- In8Al (I4/mmm): DFT-PBEsol volume 24.6 Å³/atom
- Sn5C (Fmmm): DFT (r2SCAN) volume 30.3 Å³/atom
- calcium yttrium selenide (CaYSe2) (R-3m): vdW-DF2 reflectance at 589 nm 8.756 %, refractive index at 589 nm 1.625, extinction coefficient at 589 nm 0.483, refractive index at 193 nm 1.776, extinction coefficient at 193 nm 2.120
- HgZn2Cd2STe4 (P1): DFT-PBEsol mean electron effective mass 0.05 m_e
- intermetallic V7Rh (I4/mmm), (001) biaxial strain, ε = -1%: DFT (r2SCAN) (remark: doubtful: the average over energy may be far from the value at the Fermi level itself, and can even change the other way) density of states within about 0.2 eV of the Fermi level 0.853 states/eV per atom
- C5H3I2N (Fmm2), -0.75% uniaxial strain parallel to [100]: r2SCAN+D3(BJ) mean electron effective mass 0.87 m_e
- HfZr2STe5 (Cm): r2SCAN+rVV10 density of states within about 0.2 eV of the Fermi level 0.177 states/eV per atom
- intermetallic RbNa2Bi (Pmmn): vdW-DF-cx (remark: doubtful: it includes the strain energy of another functional's geometry) energy relative to the Fm-3m structure 18.37 meV/atom
- intermetallic Ni3Fe (P63/mmc): PBEsol+DMFT largest lasting moment of a d shell in the paramagnet 2.520 μB, largest instantaneous moment of a d shell 2.750 μB
- intermetallic MoAu8 (I4/mmm): MACE-MPA-0 (machine-learned potential) (remark: doubtful: it relaxed to a cell whose proportions differ from the given one's by over 8%) shear modulus (Hill average) 26.17 GPa, Young's modulus (Hill average) 73.82 GPa, elastic constant C11 170.0 GPa, elastic constant C12 112.4 GPa, elastic constant C13 126.7 GPa, elastic constant C33 162.4 GPa
- Ta7Mo (P4/mmm): PBEsol+DMFT largest lasting moment of a d shell in the paramagnet 0.047 μB, largest instantaneous moment of a d shell 1.742 μB, mass enhancement of the quasiparticles 1.012
- TaNiGa (P-62m), +2% biaxial strain in the (0001) plane: DFT (r2SCAN) volume 14.3 Å³/atom
- tungsten sulfide (WS2) (P-6m2), at 4.5 GPa: HSE06+D3 mean electron effective mass 0.50 m_e
- intermetallic FeNi8Ag2 (C2/m): EAM (force field) shear modulus (Hill average) 38.24 GPa, Young's modulus (Hill average) 103.6 GPa, Poisson's ratio (Hill average) 0.354, longitudinal speed of sound in a polycrystal 4.331 km/s, transverse speed of sound in a polycrystal 2.059 km/s, elastic Debye temperature 297.9 K
- gallium bismuth sulfide (GaBiS) (C2/m): rev-vdW-DF2 density of states within about 0.2 eV of the Fermi level 0.047 states/eV per atom
- Hg2Cd2S2TeSe (P1): hybrid DFT (HSE06) calculated band gap 0.42 eV
- barium strontium cadmium telluride (Ba2SrCdTe4) (P2/m): hybrid DFT (HSE06) calculated band gap 1.57 eV
- beta-PbO: r2SCAN+rVV10 longest distance from O to its first shell of neighbours 2.470 Å
- orthorhombic MgSiN2 (Pna21), at 6 GPa: hybrid DFT (HSE06) lattice constant a 5.208 Å, lattice constant b 6.393 Å, lattice constant c 4.922 Å, density 3.259 g/cm³, mean distance to the nearest neighbour 1.805 Å, shortest distance from Mg to its first shell of neighbours 2.043 Å; vs experiment: MgSiN2 (Pna21): a = 5.271, b = 6.469, c = 4.984 Å (10 K, time-of-flight neutron powder diffraction, on the paper's own axes); MgSiN2 (Pna21) at ambient pressure: density 3140 kg/m³ (ceramic, 300 K)
- Sr2AgO2I (R-3m): evGW@r2SCAN calculated smallest direct gap 5.187 eV
- ZrNI, sheet, on the lattice of UNI: DFT-PBEsol ionization energy 5.99 eV
- Ba4N2HCl (R-3m): DFT (r2SCAN) density 4.932 g/cm³, mean distance to the nearest neighbour 2.873 Å, lattice constant a 4.055 Å, lattice constant c 43.54 Å, mean distance from the Ba site to its first shell of neighbours 2.860 Å
- intermetallic Ba2ZnAl (Imm2): DFT-PBEsol (remark: without LO-TO splitting) highest zone-center phonon frequency 229 cm-1
- Ta8In (I4/mmm): DFT (r2SCAN) volume 18.4 Å³/atom